According to B3LYP, tetragonal zirconia has a cell volume per atom of 11.6 Å³ per atom. In experiments on it, the volume is 11.16 Å³/atom (diffraction).

At the HSEsol level, rock-salt vanadium monoxide (Fm-3m) shows a cell volume per atom of 9.5 Å³ per atom. Experimentally, VO (Fm-3m) has a volume of 8.74 Å³/atom (diffraction).

According to HSE06, NiAs-type AuSn has a cell volume per atom of 23.1 Å³ per atom. As measured, it has a volume of 22.35 Å³/atom (diffraction).

According to HSEsol, A15 trichromium silicide has a cell volume per atom of 14.0 Å³ per atom. In experiments on it, the volume is 11.81 Å³/atom (diffraction).

At the HSE06+D3 level, FeB-type hafnium monosilicide (Pnma) shows a cell volume per atom of 16.3 Å³ per atom. Experimentally, HfSi (Pnma) has a volume of 16.97 Å³/atom (diffraction).

According to r2SCAN+D4, Lu5Si3 (P63/mcm) has a cell volume per atom of 22.1 Å³ per atom. In the lab, it shows a volume of 22.35 Å³/atom (diffraction).

At the r2SCAN0 level, alpha-tungsten carbide shows a cell volume per atom of 10.2 Å³ per atom. When it is measured, the volume is 10.38 Å³/atom (diffraction).

At the PBE+D3 level, Tl2TeI6 (P21/c) shows a cell volume per atom of 39.8 Å³ per atom. Experiment gives it a volume of 40.12 Å³/atom (diffraction).

At the LAK level, sulvanite copper niobium sulfide shows a cell volume per atom of 21.9 Å³ per atom. Measurements on Cu3NbS4 (P-43m) find a volume of 20.80 Å³/atom (294 K, diffraction).

According to r2SCAN+U, BaCoF4 (Cmc21) has a cell volume per atom of 14.9 Å³ per atom. In the lab, BaCoF4 (Cmc21) shows a volume of 15.11 Å³/atom (296 K, diffraction).

According to rVV10, zircon-type cerium vanadate has a cell volume per atom of 14.8 Å³ per atom. Experiment gives CeVO4 (I41/amd) a volume of 14.83 Å³/atom (diffraction).

According to r2SCAN, orthorhombic iodine has a cell volume per atom of 44.2 Å³ per atom. When it is measured, the volume is 41.15 Å³/atom (100 K, diffraction).

According to PBEsol, ZrIr (Pm-3m) has a cell volume per atom of 17.4 Å³ per atom. In experiments on it, the volume is 18.26 Å³/atom (diffraction).

At the HSEsol level, CsGdCdSe3 (Cmcm) shows a cell volume per atom of 31.3 Å³ per atom. As measured, it has a volume of 31.48 Å³/atom (153 K, diffraction).

At the RPBE level, Ba3GeS5 (Pnma) shows a cell volume per atom of 30.0 Å³ per atom. Measurements on it find a volume of 27.49 Å³/atom (296 K, diffraction).

At the BEEF-vdW level, chiolite Na5Al3F14 shows a cell volume per atom of 12.4 Å³ per atom. Experiment gives it a volume of 11.63 Å³/atom (diffraction).